Within GGA-PBEsol, As2Cu4Sr (R-3m, #166) is found to have a density of states within about 0.2 eV of the Fermi level of 0.248 states/eV per atom.
YAu4Ag2 (I4/mmm) was studied in r2SCAN+SOC, where its density of states within about 0.2 eV of the Fermi level equals 0.495 states/eV per atom.
hexagonal titanium diboride (-2.25% strain applied along the [11-20] axis) was studied in optB86b-vdW, where its density of states within about 0.2 eV of the Fermi level equals 0.135 states/eV per atom, its energy relative to the unstrained cell equals 8.879 meV/atom and its uniaxial stress, positive in tension equals -14.83 GPa.
Within HSE, L12 Pt3Zr (Pm-3m, #221) (under biaxial strain of +1.5% in the (001) plane, other dimensions fixed) is found to have a density of states within about 0.2 eV of the Fermi level of 0.103 states/eV per atom, an energy relative to the unstrained cell of 11.84 meV/atom and a mean in-plane stress, positive in tension of 7.546 GPa.
Sn2Zr (Fddd, #70) was studied in OFR2, where its density of states within about 0.2 eV of the Fermi level equals 0.350 states/eV per atom.
Within HSE, VMo5Ge2 (P-4m2) (on the lattice of TiMo5Ge2) is found to have a density of states within about 0.2 eV of the Fermi level of 0.406 states/eV per atom.
Within SCAN+rVV10, RuTi2Zr2 (R-3m, #166) is found to have a density of states within about 0.2 eV of the Fermi level of 0.701 states/eV per atom.
Within WC, Pt2ScZn3 (P6/mmm, #191) (under biaxial strain of +1% in the (0001) plane, other dimensions fixed) is found to have a density of states within about 0.2 eV of the Fermi level of 0.558 states/eV per atom.
Within LDA, GaLaSi (C2/m, #12) is found to have a density of states within about 0.2 eV of the Fermi level of 0.375 states/eV per atom.
Within AM05, Cu2Ir2Rh (C2/m, #12) is found to have a density of states within about 0.2 eV of the Fermi level of 0.996 states/eV per atom.
Within HSE, Gd3OSc (Pm-3m, #221) (biaxial ε∥ = -1.2%, (001) plane) (remark: not the ground state) is found to have a density of states within about 0.2 eV of the Fermi level of 0.490 states/eV per atom, a spin polarisation near the Fermi level of 14.73 %, a largest spin moment on one atom of 7.292 μB, an energy relative to the unstrained cell of 2.169 meV/atom and a mean in-plane stress, positive in tension of -1.232 GPa.
Within LDA, CaGa4 (I4/mmm) is found to have a density of states within about 0.2 eV of the Fermi level of 0.203 states/eV per atom.
Within r²SCAN, CuGaZn2 (P63/mmc, #194) (in the RhZn2Ga lattice) is found to have a density of states within about 0.2 eV of the Fermi level of 0.277 states/eV per atom.
Zr4GeSi (I422) (-4.5% biaxial strain in the (100) plane, other dimensions held) was studied in LDA (VWN), where its density of states within about 0.2 eV of the Fermi level equals 0.469 states/eV per atom.
gamma′-trinickel aluminide (Pm-3m, #221) (biaxial ε∥ = +1.6%, (001) plane) was studied in GGA-PBEsol, where its density of states within about 0.2 eV of the Fermi level equals 0.920 states/eV per atom, its mean Fermi velocity equals 2.347 10⁵ m/s, its spin polarisation near the Fermi level equals -37.66 %, its largest spin moment on one atom equals 0.258 μB, its energy relative to the unstrained cell equals 3.683 meV/atom and its mean in-plane stress, positive in tension equals 3.147 GPa. In the lab, unstrained Ni3Al (cubic Cu3Au type (L1_2), Pm-3m) shows an ordered moment of 0.075 μB (for Ni, magnetisation).
AlCuPdRh (F-43m, #216) (at 12 GPa) was studied in GGA-PBEsol, where its density of states within about 0.2 eV of the Fermi level equals 0.269 states/eV per atom and its mean Fermi velocity equals 6.373 10⁵ m/s.
AuCuZr (I4mm, #107) was studied in MS-B86bl, where its density of states within about 0.2 eV of the Fermi level equals 0.517 states/eV per atom and its mean Fermi velocity equals 2.293 10⁵ m/s.
Within WC, Ag2ZnPbTe4 (I-42m) is found to have a density of states within about 0.2 eV of the Fermi level of 0.375 states/eV per atom.
Within LDA, CSnYZr (P-3m1, #164) is found to have a density of states within about 0.2 eV of the Fermi level of 0.382 states/eV per atom.
AuSn (P-6m2, #187) (in the AuAl lattice) was studied in HSE12s, where its density of states within about 0.2 eV of the Fermi level equals 0.368 states/eV per atom.
Ba2O6TaTi (Fm-3m, #225) was studied in rMS-RPBEl, where its density of states within about 0.2 eV of the Fermi level equals 0.234 states/eV per atom.
Within WC, CuNiZr4 (P4/mmm, #123) is found to have a density of states within about 0.2 eV of the Fermi level of 0.659 states/eV per atom.
Within r²SCAN, AlFe2Ge (P4/mmm, #123) is found to have a density of states within about 0.2 eV of the Fermi level of 0.698 states/eV per atom, a mean Fermi velocity of 3.327 10⁵ m/s, a spin polarisation near the Fermi level of -46.17 % and a largest spin moment on one atom of 0.174 μB.
Within vdW-DF-cx, PtS2Se2Sn (P-3m1, #164) (biaxial ε∥ = +2%, (0001) plane) is found to have a density of states within about 0.2 eV of the Fermi level of 0.123 states/eV per atom.